DFT results

Formula & Symmetry & System & Functional & Remark & Result & experiment \\
\hline
ordered Sn$_{0.375}$Si$_{0.125}$Ge$_{0.5}$ & #8 & -1.5% uniaxial deformation along [001] & DFT-PBEsol & - & lowest ω$_{opt}$(Γ) (< 0 if imaginary) 27.96 1/cm & - \\
TaW2B6 & R-3m & -1.5% uniaxial strain along [11-20], other dimensions held & PET-OMAD-S (machine-learned potential) & - & lowest ω$_{opt}$(Γ) (< 0 if imaginary) 87.32 1/cm & - \\
Rb2PoCl6 & I4/m & - & DFT-r2SCAN & - & lowest ω$_{opt}$(Γ) (< 0 if imaginary) 26.94 1/cm & - \\
CsKLi$_2$O$_2$ & #8 & cell parameters taken from CsKIn$_2$O$_2$ & DFT-HSE06 & - & lowest ω$_{opt}$(Γ) (< 0 if imaginary) 52.65 1/cm & - \\
Ti$_3$ReNi$_2$ & #123 & +3% strain along the [100] axis, no transverse cell relaxation & DFT-PBEsol & - & lowest ω$_{opt}$(Γ) (< 0 if imaginary) 94.33 1/cm & - \\
CsRbBi$_2$S$_4$ & #5 & shear strain of +1.2% between the [100] and [010] directions & DFT-HSE06 & - & lowest ω$_{opt}$(Γ) (< 0 if imaginary) 35.20 1/cm & - \\
Cu$_3$PtNi$_2$ & #156 & - & PET-OMat-S (machine-learned potential) & - & lowest ω$_{opt}$(Γ) (< 0 if imaginary) 47.00 1/cm & - \\
InGaPBi & #156 & - & DFT-HSE06 & - & lowest ω$_{opt}$(Γ) (< 0 if imaginary) 39.98 1/cm & - \\
MoIr & #187 & - & DFT-PBEsol & - & lowest ω$_{opt}$(Γ) (< 0 if imaginary) 162.3 1/cm; basal-plane ρ$_e$-ph at 300 K 9.549 micro-ohm cm; ρ$_c$ (phonon-limited, 300 K) 10.17 micro-ohm cm; electron-phonon coupling parameter 0.475; electron MFP at 300 K 6.748 nm & - \\
Sc$_2$Ni$_2$Ge & #71 & (010)-plane biaxial strain: +1% & DFT-PBEsol & - & lowest ω$_{opt}$(Γ) (< 0 if imaginary) 113.3 1/cm & - \\
InAu$_2$Sb & #166 & +2.4% strain along the [1$\bar{1}$00] axis, no transverse cell relaxation & PET-OMat-S (machine-learned potential) & doubtful: it relaxed to a cell whose proportions differ from the given one's by over 8% & lowest ω$_{opt}$(Γ) (< 0 if imaginary) 63.09 1/cm & - \\
In3AlO6 & P-6m2 & - & DFT-r2SCAN & - & lowest ω$_{opt}$(Γ) (< 0 if imaginary) 83.73 1/cm & - \\
3R graphite (C) & - & -1% uniaxial deformation along [11$\bar{2}$0] & DFT (LDA) & - & lowest ω$_{opt}$(Γ) (< 0 if imaginary) 879.6 1/cm & - \\
MgCdSTe & P3m1 & +0.5% uniaxial strain along [0001] & PBEsol+D3(BJ) & - & lowest ω$_{opt}$(Γ) (< 0 if imaginary) 34.47 1/cm & - \\
SrMg$_2$H$_6$ & #123 & under 12 GPa & N12 & - & lowest ω$_{opt}$(Γ) (< 0 if imaginary) 194.4 1/cm; average electronic part of the relative permittivity 3.801; orientationally averaged refractive index in the long-wavelength limit 1.950; birefringence n$_∥$ − n$_⊥$ relative to the optic axis -0.147 & - \\
SrIrNi & #74 & - & DFT-PBEsol & - & lowest ω$_{opt}$(Γ) (< 0 if imaginary) 76.89 1/cm & - \\
TiNiSi$_4$ & #166 & - & DFT-HSE06 & - & lowest ω$_{opt}$(Γ) (< 0 if imaginary) 154.6 1/cm & - \\
CaNi$_2$Si$_2$N & #139 & - & DFT-r2SCAN & - & lowest ω$_{opt}$(Γ) (< 0 if imaginary) 148.1 1/cm & - \\
V$_4$SiC$_2$P & #187 & - & PET-OMAD-S (machine-learned potential) & - & lowest ω$_{opt}$(Γ) (< 0 if imaginary) 149.6 1/cm & - \\
CaMgAsO$_4$F & #15 & under 12 GPa & DFT-PBEsol & - & lowest ω$_{opt}$(Γ) (< 0 if imaginary) 53.97 1/cm; average electronic part of the relative permittivity 3.119; orientationally averaged refractive index in the long-wavelength limit 1.766 & CaMgAsO4F (tilasite, C2/c) at ambient pressure: refractive index = 1.66 (single crystal, at 589 nm, single listed index) \\
ordered CdS$_{0.6}$Te$_{0.4}$ & #119 & - & MACE-MPA-0 (machine-learned potential) & - & lowest ω$_{opt}$(Γ) (< 0 if imaginary) 27.22 1/cm & - \\
Hf2NbInC & P4/mmm & - & DFT-HSE06 & - & lowest ω$_{opt}$(Γ) (< 0 if imaginary) 88.72 1/cm & - \\
ordered In$_{0.375}$Ga$_{0.625}$P & #156 & - & DFT-PBEsol & - & lowest ω$_{opt}$(Γ) (< 0 if imaginary) 31.62 1/cm & - \\
Hg$_3$CdSe$_2$Te$_2$ & #160 & - & PET-MAD-S 1.6 (machine-learned potential) & - & lowest ω$_{opt}$(Γ) (< 0 if imaginary) 16.11 1/cm & - \\
GeSe & R-3m & on the lattice of GeTe & DFT (LDA) & - & lowest ω$_{opt}$(Γ) (< 0 if imaginary) 44.55 1/cm & - \\
MgSiO3 post-perovskite & Cmcm & +1% uniaxial strain along [010] & DFT-PBEsol & - & lowest ω$_{opt}$(Γ) (< 0 if imaginary) 199.2 1/cm; average electronic part of the relative permittivity 3.431; orientationally averaged refractive index in the long-wavelength limit 1.852 & unstrained MgSiO3 (Pbca): electronic permittivity = 2.76 (along a, 60 K, polarised infrared reflectance); unstrained MgSiO3 (clinoenstatite): refractive index = 1.654 (at 589 nm, single value for biaxial crystal) \\
Cd$_2$SnSiP$_4$ & #82 & (110)-plane biaxial strain: -1.2% & DFT-r2SCAN & - & lowest ω$_{opt}$(Γ) (< 0 if imaginary) 62.23 1/cm; average electronic part of the relative permittivity 10.03; orientationally averaged refractive index in the long-wavelength limit 3.168 & - \\
ZnO & #156 & (0001)-plane biaxial strain: -2.4% & DFT-PBEsol & - & lowest ω$_{opt}$(Γ) (< 0 if imaginary) 52.00 1/cm & - \\
LaZrSi3 & P63/mmc & - & PET-OMAD-S (machine-learned potential) & - & lowest ω$_{opt}$(Γ) (< 0 if imaginary) 76.19 1/cm & - \\
Cs$_3$TlF$_4$ & #160 & - & optB88-vdW & - & lowest ω$_{opt}$(Γ) (< 0 if imaginary) 33.28 1/cm & - \\
GaNbO$_4$ & #12 & (010)-plane biaxial strain: +3% & DFT-PBEsol & - & lowest ω$_{opt}$(Γ) (< 0 if imaginary) 118.0 1/cm & - \\
BaAg$_2$Br$_8$ & #97 & - & optB88-vdW & - & lowest ω$_{opt}$(Γ) (< 0 if imaginary) 25.08 1/cm & - \\